Computed values

Within PBEsol, ScTiSi (P4/nmm) is found to have an average volume per atom of 18 Å^3/atom. LaVO4 (P4/nbm) (at 3 GPa) was studied in r2SCAN, where its average volume per atom equals 13 Å^3/atom. When LaVO4 (P21/c) at ambient pressure is measured, the volume is 13.90 Å³/atom (293 K, diffraction). Within r2SCAN, A15 Cr3Pt (under 3 GPa) is found to have an average volume per atom of 12 Å^3/atom. Experiment gives Cr3Pt (Pm-3n) at ambient pressure a volume of 13.03 Å³/atom (diffraction). Within HISS+SOC, HgZn3S4 (Amm2) is found to have an average volume per atom of 21 Å^3/atom. YAP (yttrium orthoaluminate) (uniaxial [100] strain of +2.4%) was studied in PBEsol, where its average volume per atom equals 10 Å^3/atom. As measured, unstrained YAlO3 (P63/mmc) has a volume of 12.34 Å³/atom (diffraction). Within r²SCAN+D3(BJ)+SOC, LaAu2AgGa2 (P-3m1) is found to have an average volume per atom of 20 Å^3/atom. Within r²SCAN+D3(BJ), indium bismuthide (P4/nmm) is found to have an average volume per atom of 31 Å^3/atom. Experimentally, it has a volume of 29.88 Å³/atom (diffraction). WHfSi2 (P21/m) was studied in HSE06, where its average volume per atom equals 15 Å^3/atom. Cs4AuBr3 (Cmmm) was studied in PBEsol, where its average volume per atom equals 46 Å^3/atom. calcium nitride (P-3m1) ((10-10) biaxial strain, ε = +2.4%) was studied in HSE06, where its average volume per atom equals 18 Å^3/atom. In4NAs3 (R3m) ((0001) biaxial strain, ε = -2.4%) was studied in GFN1-xTB (tight binding), where its average volume per atom equals 24 Å^3/atom. Within LDA, Tl2CdZnF6 (P4/mmm) is found to have an average volume per atom of 15 Å^3/atom. WRu3Si4 (R3) was studied in optB88-vdW, where its average volume per atom equals 14 Å^3/atom. TiNbCr4 (F-43m) was studied in PBEsol, where its average volume per atom equals 13 Å^3/atom. Within PBEsol, ZrMoSi6 (P4/mmm) is found to have an average volume per atom of 14 Å^3/atom. Li3Sc3Ag3Al2Ga (Imm2) ((001) biaxial strain, ε = -0.5%) was studied in r2SCAN, where its average volume per atom equals 17 Å^3/atom. Within GFN1-xTB (tight binding), Si2SnGe (Cc) (uniaxial [001] strain of -2%) is found to have an average volume per atom of 24 Å^3/atom. Na2InGaS4 (I-42m) was studied in TPSSh, where its average volume per atom equals 25 Å^3/atom. Cs2CaCl4 (I4/mmm) was studied in optB88-vdW, where its average volume per atom equals 35 Å^3/atom. COSe (R3m) was studied in HSE06+D3, where its average volume per atom equals 26 Å^3/atom. Cd2HgZn3S6 (P3m1) was studied in r2SCAN, where its average volume per atom equals 22 Å^3/atom. Co2Sn3Pb (Fmm2) was studied in r2SCAN, where its average volume per atom equals 19 Å^3/atom. strontium stannate (Cmcm) was studied in r2SCAN, where its average volume per atom equals 13 Å^3/atom. Experiment gives SrSnO3 (Pnma) a volume of 13.13 Å³/atom (diffraction). Within CHGNet 0.3.0 (machine-learned potential), Sn3SeTe2 (P3m1) is found to have an average volume per atom of 31 Å^3/atom.